Calculated properties

With PBEsol, on the structure from r2SCANh, of the electrons alone, at long wavelengths, we obtain for tetragonal barium hafnium oxide Ba3Hf2O7 (space group I4/mmm) a PBEsol refractive index of 2.134 and a Δn (PBEsol) of 0.010.
With PBEsol, on the structure from r2SCAN+U, of the electrons alone, at long wavelengths, we obtain for monoclinic Mn2O(BO3) (space group P21/c) a PBEsol refractive index of 2.655 and a Δn (PBEsol) of 0.617.
With PBEsol, on the structure from r2SCAN, of the electrons alone, at long wavelengths, we obtain for perovskite gadolinium scandate a PBEsol refractive index of 2.248 and a Δn (PBEsol) of 0.061. Experimentally, GdScO3 (Pnma) has a refractive index of 2.17 (film, ellipsometry at 400 nm).
Calculations on rhombohedral bismuth magnesium manganese oxide Bi2MgMnO6 (space group R3) with PBEsol, on the structure from r2SCAN+U, of the electrons alone, at long wavelengths yield a PBEsol refractive index of 2.773 and a Δn (PBEsol) of 0.118.